DFT results

Measurements on unstrained ZnP2 (P41212) find a refractive index of 3.115 (single crystal, at 632.8 nm, along c, 293 K). r2SCAN gives tetragonal zinc diphosphide (+3% biaxial strain in the (001) plane) a wavenumber of the lowest-lying optical phonon at the Brillouin zone centre (negative if imaginary) of 58.32 cm-1, an average high-frequency dielectric constant of 9.062 and a long-wavelength refractive index n_∞ averaged over polarisation directions of 3.010.
PBEsol gives Sr₂LuWO₆ in C2/m a N(E) within ~0.2 eV of E_F of 0.332 states/eV per atom, a polycrystalline shear modulus in the Voigt-Reuss-Hill approximation of 57.92 GPa, a Hill-averaged Young's modulus of 154.7 GPa, a Poisson's ratio (Voigt–Reuss–Hill average) of 0.335, a longitudinal wave speed c_L in a polycrystal of 5.470 km s⁻¹ and a transverse acoustic velocity v_T in polycrystalline form of 2.724 km s⁻¹.